DFT results

| formula | space group | system | functional | remark | result | measured |
|---|---|---|---|---|---|---|
| AuCuO | Cmme | neutral Cu interstitial, 24-atom cell, from the pure elements | DFT-PBE | - | formation energy 1.5 eV | - |
| Ga3P2Sb | P3m1, No. 156 | (11-20) surface plane, 6.0 Å film | DFT-HSE06 | - | calculated VBM–CBM gap 0.8 eV | Ga3P2Sb (alloy, F-43m): band gap = 1.7 eV (film, spectroscopic ellipsometry) |
| GeSc2Te4 | I-4m2, No. 119 | - | DFT (LDA) | doubtful: the gap is so narrow that the bands may be crossed or inverted | calculated E_g (direct) 0.116 eV | - |
| fluorite CdF2 | Fm-3m, No. 225 | (111) surface plane, 6.2 Å film | DFT-r2SCAN | - | average nearest-neighbor distance 2.341 Å; height difference between the highest and lowest nuclei in the film 4.703 Å; minimum atomic pair distance r_min 2.340 Å | - |
| ordered Ga0.2Al0.8P | I-4, No. 82 | (100) surface plane, 13.1 Å film | HSE06@PBE | - | calculated E_g (direct) 1.692 eV | - |
| tetragonal SrHfO3 | - | (100) surface plane, 8.6 Å film | SevenNet-0 (machine-learned potential) | - | γ_surf 1.2 J/m2 | - |
| CoNiSi4 | P4/mmm, No. 123 | neutral Co-site vacancy (V_Co), under -1% of biaxial strain in the (001) plane, 24-atom cell | DFT-PBEsol | - | mean density of states in a window of roughly ±0.4 eV centred on E_F 0.229 states/eV per atom | - |
| ZrPtSi2 | Pmn2_1, No. 31 | (100) surface plane, 6.1 Å film | DFT-r2SCAN | doubtful: it includes the strain energy of another functional's geometry | γ_surf 1.2 J/m2 | - |
| La2AsN | P4/mmm, No. 123 | - | HSE03 | - | calculated VBM–CBM gap 0.0 eV | - |
| Cd10Hg2SeSTe10 | P1 | - | SevenNet-0 (machine-learned potential) | - | incompressibility 36 GPa | - |
| ordered AlP0.5As0.5 | P-4m2, No. 115 | neutral As-site vacancy (V_As) (site 2 of 2), 24-atom cell | TASK | doubtful | calculated largest gap near E_F 1.057 eV | - |
| cotunnite-type SnCl2 | - | Al on the Sn site (Al_Sn), 25% Al | rev-vdW-DF2 | - | cell length a 7.851 Å; b lattice parameter 4.372 Å; lattice parameter c 9.018 Å; average distance from the dopant site to its 7 nearest neighbors 2.959 Å; change in average atomic volume -0.473 % | - |
| Hg2SO4 | P2/c, No. 13 | - | HSE06@PBE | - | calculated VBM–CBM gap 3.0 eV | - |
| ordered WS1.5Se0.5 | Pmn2_1, No. 31 | - | DFT (LDA) | - | orientationally averaged effective hole mass (harmonic average) 0.665 m0 | - |
| Zn | - | thin film exposing the (0001) face, about 7 Å thick | DFT-PBEsol | - | mean density of states in a window of roughly ±0.2 eV centred on E_F 0.219 states/eV per atom | - |
| C54 TiSi2 | - | (001) surface plane, 10.6 Å film | DFT (LDA) | doubtful: it includes the strain energy of another functional's geometry | γ_surf 2.3 J/m2 | - |
| LaAlO3 | I4/mcm | - | DFT-PBE | - | cell length a 5.387 Å; lattice parameter c 7.671 Å | - |
| ordered Mg0.375Zn0.625S | Pm, No. 6 | Al on the Zn site (Al_Zn) (site 5 of 5), 1 in 10 | DFT (LDA) | - | calculated largest gap near E_F 2.099 eV; calculated highest occupied to lowest unoccupied eigenvalue gap 0.000 eV | - |
| TiW2B6 | R-3m | - | DFT-r2SCAN | - | mean density of states in a window of roughly ±0.4 eV centred on E_F 0.366 states/eV per atom | - |
| Si8CGe7 | Amm2, No. 38 | As on the Ge site (As_Ge) (site 2 of 4), 7.14% As | DFT-PBEsol | - | mean density of states in a window of roughly ±0.4 eV centred on E_F 0.083 states/eV per atom | - |
| Sr2ZnN2 | I4/mmm, No. 139 | Ag on the Zn site (Ag_Zn), 1 in 5 | DFT-PBE | doubtful: it includes the strain energy of another functional's geometry | substitution energy 1.4 eV | - |
| InGaAs2 | P3m1 | (11-20) surface, 10.4 Å film | r2SCAN0 | - | calculated E_g (direct) 2.432 eV | bulk Ga0.5In0.5As (alloy, F-43m): band gap = 0.81 eV |
| HfSiO4 | P2_1/c, No. 14 | - | DFT-PBEsol | - | heat of formation -3.0 eV atom⁻¹ | HfSiO4 (I41/amd): formation enthalpy = -2050 kJ/mol (powder, 298 K, drop solution calorimetry) |
| ZrS2 | Pca21 | (100) surface, 6.4 Å film | DFT-HSE06 | - | calculated VBM–CBM gap 2.1 eV | bulk ZrS2 (C6, P-3m1): band gap = 1.68 eV (indirect) |